tetragonal BiOCl; PBE+D3(BJ); volume 18.6 A^3/atom; vs observed: volume 18.49 Å³/atom (293 K, diffraction)